DFT results

r²SCAN+rVV10 predicts that Cu₂HfBr₆ [R3̄] has a volumetric mass density of 5.50 g/cm³, a ΔE vs. competing phases of 34 meV/atom and a cohesive energy of 3.64 eV/atom.
r²SCAN+D4 predicts that S₂O₇I₆Cl₄ [P1] has a volumetric mass density of 3.42 g/cm³.
HSE06 hybrid DFT predicts that Ba2YGaTe5 [Cmc21] has a calculated band gap E_g of 1.1 eV. Experimentally, Ba2YGaTe5 (Cmc21) has a band gap of 1.08 eV (powder, diffuse reflectance).
r2SCAN meta-GGA predicts that B2 GdAg has a max. atomic moment of 7.26 Bohr magnetons, a saturation magnetic polarisation J_s of 0.00 T, a Fermi-level spin polarization magnitude of 0.0 % and a lowest energy among non-FM spin configurations, referenced to FM of -50 meV per magnetic atom.
an optimally tuned hybrid with spin-orbit coupling gives Li4ZrS4 [C2/m] a calculated band gap E_g of 2.8 eV.
r²SCAN+U predicts that KTiF₃ [R3̄c] has a max. AM spin splitting of 0.01 eV.
r²SCAN+rVV10 gives AgFeCl₅ [C2/m] a max. atomic moment of 3.72 Bohr magnetons, a saturation magnetic polarisation J_s of 0.23 T and a lowest energy among non-FM spin configurations, referenced to FM of 10 meV per magnetic atom.
r²SCAN+U gives Rb₃Fe₂F₇ [I4/mmm] a volumetric mass density of 4.28 g/cm³.
r²SCAN+rVV10 predicts that Zr₂MoO₆ [P1̄] has a ΔH_f of -3.1 eV/atom.
r²SCAN+rVV10 gives CoF₃·2H₂O [C2/m] a ΔH_f of -1.5 eV/atom.
r2SCAN meta-GGA predicts that Ti5FeSb2 [I4/mcm] has a ΔH_f of -0.4 eV/atom.
r²SCAN+rVV10 predicts that rhombohedral bismuth triiodide has a volume per atom of 43 Å³/atom. In experiments on it, the volume is 42.23 Å³/atom (diffraction).
r²SCAN+rVV10 predicts that rubidium auride (RbAu) [Pm3̄m] has a volumetric mass density of 7.17 g/cm³, a ΔE vs. competing phases of 20 meV/atom and a cohesive energy of 2.56 eV/atom. Measurements on it find a density of 6.78 g/cm³ (CsCl type).
DFT (PBE) gives paramontroseite VO2 [Pnma] a max. atomic moment of 0.80 Bohr magnetons, a saturation magnetic polarisation J_s of 0.36 T, a Fermi-level spin polarization magnitude of 100 % and a lowest energy among non-FM spin configurations, referenced to FM of 14 meV per magnetic atom.
r2SCAN meta-GGA gives KTiSe₂ [R3̄m] a volume per atom of 24 Å³/atom.
r2SCAN meta-GGA predicts that Lu₄AsP₃ [R3̄m] has a volumetric mass density of 8.39 g/cm³, a ΔE vs. competing phases of 3 meV/atom, a cohesive energy of 5.56 eV/atom and a DOS(E_F) of 0.09 per eV per atom.
HSE06 hybrid DFT gives potassium aluminum molybdate (KAlMo₂O₈) [P3̄m1] a calculated smallest direct gap of 5.60 eV, a volumetric mass density of 3.31 g/cm³ and a ΔE vs. competing phases of -22 meV/atom. In the lab, it shows a density of 3.4 g/cm³ (X-ray density).
G0W0 from r²SCAN (with r²SCAN's spin-orbit coupling added) predicts that Ba4AlSbO8 [Cmmm] has a calculated spin-orbit-corrected G0W0 minimum direct gap of 5.09 eV and a calculated G₀W₀+SOC gap difference E_g(direct) − E_g(fundamental) of 0.00 eV.
r²SCAN linear response, Monte Carlo predicts that CoO [P4/nmm] has an AFM transition temperature T_N from linear-response J_ij of 254 K. When CoO (rocksalt, Fm-3m) is measured, the Néel temperature is 291 K (bulk, approximate).
r²SCAN+U predicts that FeClF2 [Cc] has a max. atomic moment of 3.99 Bohr magnetons, a saturation magnetic polarisation J_s of 0.00 T and a lowest energy among non-FM spin configurations, referenced to FM of -55 meV per magnetic atom.
HSE06 hybrid DFT predicts that barium calcium carbonate (BaCa(CO₃)₂) [R32] has a calculated smallest direct gap of 6.44 eV, a volumetric mass density of 3.44 g/cm³ and a ΔE vs. competing phases of 17 meV/atom. Experimentally, BaCa(CO3)2 (barytocalcite, P21/m) has a density of 3.65 g/cm³ (calculated from X-ray cell).
r2SCAN meta-GGA predicts that NaCeIO₆ [P312] has a net spin moment of 0.0 μB per atom.
r2SCAN meta-GGA predicts that Pa₂Cu₃Al [P6₃/mmc] has a volume per atom of 17 Å³/atom.
optB86b-vdW gives Rh₄SbTe₇ [R3] a volumetric mass density of 8.70 g/cm³, a ΔE vs. competing phases of 11 meV/atom and a DOS(E_F) of 0.67 per eV per atom.